Compound & Space group & System & Method & Remark & Result & measured \\
\hline
ZrMn$_{2}$O$_{6}$ & P-31m, No. 162 & - & r²SCAN & not the ground state & largest atomic spin magnetic moment 2.609 μB & - \\
wolframite-type NiMoO$_{4}$ & - & +1.2% uniaxial strain along [100] & GGA-PBEsol & not the ground state & largest atomic spin magnetic moment 1.480 μB; E(ε) − E(0) 0.679 meV atom⁻¹; σ (uniaxial, tension positive) 1.792 GPa & unstrained NiMoO4 (C2/m): ordered moment = 1.45 μB (for Ni, 1.5 K, neutron powder diffraction) \\
MgNiO$_{2}$ & Pmmm, No. 47 & - & PBEsol+SOC & - & largest atomic spin magnetic moment 1.239 μB; magnitude of the largest atomic orbital magnetic moment 0.117 μB & - \\
VCdI4 & C2/m & - & LDA & - & largest atomic spin magnetic moment 2.561 μB & - \\